compound, space group, system, functional, remark, result, lab value
LaSiO3F(10-10), "P-62c, no. 190", -, DFT (r2SCAN), -, ionization potential 6.21 eV, -
Ni2PdSi4, "R-3m, no. 166", -, DFT (r2SCAN), -, "London penetration depth without defects in r2SCAN, with any correction for spin-orbit coupling 39 nm; coherence length without defects in r2SCAN, with any correction for spin-orbit coupling 2090 nm; product of λ and the phonons' mean square energy in r2SCAN, with any correction for spin-orbit coupling 274 meV²; logarithmic mean energy of the phonons that couple in r2SCAN, with any correction for spin-orbit coupling 17.5 meV", -
Pb2PtO6, "Pnnm, no. 58", -, DFT (r2SCAN), -, electronic permittivity by r2SCAN 8.67, -
delafossite CuInO2, "R-3m, no. 166", -, DFT (r2SCAN), -, energy of formation -1.33 eV per atom, -
Ag2GeO3, "P212121, no. 19", -, DFT (r2SCAN), -, volume 14.3 Å³ per atom, -
Y4Ga2O, "Cmce, no. 64", -, hybrid DFT (HSE06), -, calculated band gap 0.00 eV, -
ZnInGaO4, R3m, -, DFT (r2SCAN), -, lattice thermal conductivity along a at 300 K by the Boltzmann equation in r2SCAN 25.31 W/(m K); lattice thermal conductivity along b at 300 K by the Boltzmann equation in r2SCAN 25.31 W/(m K); lattice thermal conductivity along c at 300 K by the Boltzmann equation in r2SCAN 16.74 W/(m K); free path beyond which half of the heat is carried at 300 K by the Boltzmann equation in r2SCAN 135.3 nm; mean lattice thermal conductivity with one isotope of each element at 300 K by the Boltzmann equation in r2SCAN 22.94 W/(m K); share of the heat-carrying phonons' scattering that is by four-phonon collisions at 300 K by the Boltzmann equation in r2SCAN 6.0 %, -
KAlTi3O8, Cm, (20-1) surface, DFT (r2SCAN), may be polar, surface energy 1.30 J/m², -
AgCuAl2Te2Se2, "C2, no. 5", -, r²SCAN+rVV10, -, density 5.18 g/cm³; energy above competing phases 35 meV/atom; cohesive energy 3.68 eV/atom, -
La2Pd3Si, R-3m, spin-orbit: if heavy, DFT (r2SCAN), -, "phonon-limited resistivity at 300 K along the best direction in r2SCAN, with any correction for spin-orbit coupling 37.20 μΩ cm; ratio of the highest to the lowest resistivity by direction in r2SCAN, with any correction for spin-orbit coupling 1.85; phonon-limited resistivity at 77 K by Ziman's formula in r2SCAN, with any correction for spin-orbit coupling 11.08 μΩ cm; rise of the phonon-limited resistivity with temperature at 300 K in r2SCAN, with any correction for spin-orbit coupling 0.346 % per K; Drude lifetime of the electrons at 300 K in r2SCAN, with any correction for spin-orbit coupling 5.8 fs; plasma energy in r2SCAN 3.97 eV", -
LuFe2ScO6, "P3, no. 143", -, DFT (r2SCAN), -, largest atomic moment 3.71 μB; magnetisation 0.00 T; lead of parallel spins over the best other order -239 meV per magnetic atom, "LuFe2ScO6 (alloy, P63cm): ordered moment 3.5 μB (for Fe, 5 K, neutron powder diffraction)"
sulvanite-type Cu3NbSe4, -, -, DFT (r2SCAN), -, lattice thermal conductivity in its best direction at 300 K by the Boltzmann equation in r2SCAN 5.63 W/(m K), -